Al1 Ba1 H1 Si1 in P3m1 | PBE+D3(BJ) | calculated band gap 0.69 eV
B3 AlAs | PBE+D3 (remark: doubtful) | calculated band gap 1.46 eV; vs experimental value: band gap 2.16 eV (298 K)
In1 Na1 O2 in R-3m, +3.6% biaxial strain in the (0001) plane | GLLB-SC | calculated band gap 4.14 eV; vs experimental value: unstrained In1 Na1 O2 (rhombohedral delafossite, R-3m): band gap 3.9 eV (powder, diffuse reflectance spectroscopy)
GaBAsSb in R3m | HSE06@PBE | calculated band gap 1.23 eV
LaScO3 in P-6m2 | HSE03 | calculated band gap 2.64 eV; vs experimental value: LaScO3 (Pnma): band gap 6.0 eV (onset of optical conductivity)
VW in Pm-3m | MS2 | calculated band gap 0.00 eV
Al2 As1 In1 P2 in P3m1 | rSCAN | calculated band gap 1.05 eV
C1 N1 Na1 O1 in R3m, at 7.5 GPa | HSE06@PBE | calculated band gap 6.16 eV
Ca2PI in R-3m | HSE06@PBE | calculated band gap 2.43 eV
CuAu-ordered Ga2PAs in P-4m2, -3% biaxial strain in the (001) plane | GW (G0W0@PBE) | calculated band gap 1.38 eV; vs experimental value: unstrained Ga2PAs (alloy, F-43m): band gap 2.0 eV (300 K)
Hf1 N4 V3 in P4/mmm, on the lattice of HfTi3N4 | PBEsol | calculated band gap 0.00 eV
As1 In4 Sb3 in P-43m | PBE | calculated band gap 0.00 eV